We ran PBE+D3(BJ) on a (11-20)-oriented CuPt-type GaAs0.5Sb0.5 surface (8.3 Å film) and found that its ionization energy is 4.69 eV.
When a (110)-oriented ordered K0.5Rb0.5Au surface [Fm-3m, No. 225] (5.8 Å film) is calculated with r2SCAN+rVV10, the ionization energy is 3.66 eV.
When a (11-20)-oriented InAl2Sb3 surface [P3m1, No. 156] (4.5 Å film) is calculated with PBE, the ionization energy is 5.03 eV.
We ran PBEsol on the (11-20) surface of CuPt-ordered In2AsSb [R3m] (11.1 Å film) and found that its ionization energy is 4.68 eV.
When a sheet of SnZnTe2 [R3m, No. 160] (2 layers) is calculated with PBE+D3(BJ) (remark: doubtful), the ionization energy is 5.60 eV.
We ran PBE0@PBE on a sheet of MgPbO2 [P4mm, No. 99] (1 layer) (remark: doubtful) and found that its ionization energy is 5.37 eV.
We ran SCAN on a (001)-oriented B1 RbBr surface (17.0 Å film) and found that its ionization energy is 6.14 eV.
We ran RPBE+D3 on a (11-20)-oriented CuPt-ordered Al0.5Ga0.5As surface (6.0 Å film) and found that its ionization energy is 4.99 eV.
When the (010) surface of SiO2 [Cc] (4.4 Å film) is calculated with PBEsol, the ionization energy is 8.31 eV. Measurements on SiO2 (amorphous) find an ionisation energy of 9.4 eV.
When a (110)-oriented HfSnS4 surface [Imma, No. 74] (5.1 Å film) is calculated with PBEsol, the ionization energy is 5.99 eV.
When the (001) surface of K2Au2GeSe4 [Fddd] (11.8 Å film) is calculated with WC, the ionization energy is 4.74 eV.
When the (010) surface of AsSbSTe2 [C2/m] (4.0 Å film) is calculated with PBE, the ionization energy is 5.14 eV.
We ran PBEsol on a (0001)-oriented β-Si3N4 surface (5.9 Å film) and found that its ionization energy is 6.00 eV.
When a (010)-oriented ordered Sn0.5Ge0.5O2 surface [Cmmm, No. 65] (13.1 Å film) is calculated with LDA, the ionization energy is 7.76 eV.
When a (10-10)-oriented hexagonal CdTe surface (11.9 Å film) is calculated with r2SCAN+D4, the ionization energy is 5.54 eV. Measurements on CdTe (F-43m) find an ionisation energy of 5.8 eV.
When a sheet of InCr3O4Cl4 is calculated with HSE03 (remark: doubtful), the ionization energy is 7.36 eV.
When a (110)-oriented rock-salt SrS surface (12.7 Å film) is calculated with revPBE+D3(BJ), the ionization energy is 3.96 eV.
We ran vdW-DF-C09 on a (100)-oriented CdSn2O3 surface [C2/m, No. 12] (9.1 Å film) and found that its ionization energy is 4.45 eV.
When a (11-20)-oriented ordered Ga0.5Al0.5N surface [P3m1, No. 156] (7.9 Å film) is calculated with LDA, the ionization energy is 5.98 eV.
When the (001) surface plane of ferruccite (NaBF4) [Cmcm, No. 63] (6.9 Å film) is calculated with HSE06@PBE, the ionization energy is 11.10 eV.
When a (11-20)-oriented α-GeTe surface [R3m, No. 160] (4.2 Å film) is calculated with LDA, the ionization energy is 4.56 eV.
We ran LDA on a sheet of ordered AlTe0.5Se0.5 [R3m, No. 160] (3 layers) (remark: doubtful) and found that its ionization energy is 5.07 eV.
We ran LDA on a sheet of CrSBr [Pmmn, No. 59] (1 layer) and found that its ionization energy is 5.88 eV.
When a sheet of 1T-HfS2 [P-3m1] (1 layer) is calculated with PBE0@PBE, the ionization energy is 7.28 eV.
When a (11-20)-oriented InAl2P2As surface [P3m1, No. 156] (4.0 Å film) is calculated with RPBE, the ionization energy is 5.61 eV.
We ran PBE+D3 on a (11-20)-oriented In5Sb4Bi surface [R3m, No. 160] (7.0 Å film) and found that its ionization energy is 4.34 eV.
When a (010)-oriented Ga2AlPAs2 surface [Imm2, No. 44] (6.0 Å film) is calculated with PBE, the ionization energy is 5.18 eV.
We ran PBEsol on the (001) surface plane of TiO2(B) (12.5 Å film) and found that its ionization energy is 6.97 eV. In the lab, TiO2 (P42/mnm) shows an ionisation energy of 7.57 eV (single crystal, (001) face, UPS work function plus XPS valence-band edge).
When a (110)-oriented cubic K3Sb surface [Fm-3m, No. 225] (11.9 Å film) is calculated with PBEsol, the ionization energy is 2.67 eV. In experiments on K3Sb (phase not stated), the ionisation energy is 2.6 eV (film, photoelectric threshold energy, photoemission threshold).
We ran PBE on a (11-20)-oriented CuGaAsBr surface [R3m, No. 160] (8.1 Å film) and found that its ionization energy is 5.18 eV.
We ran HSE06 on a sheet of SnSSe (remark: doubtful) and found that its ionization energy is 6.62 eV.
We ran r2SCAN+rVV10 on a sheet of GeSiP2 and found that its ionization energy is 5.99 eV.